Calculated properties

RPBE+D3 run on 4H-silicon carbide (P63mc), +2% uniaxial deformation along [11-20] finished: V/N = 10.6 A^3/atom [expt.: unstrained SiC (R3m): volume = 10.35 Å³/atom (diffraction)]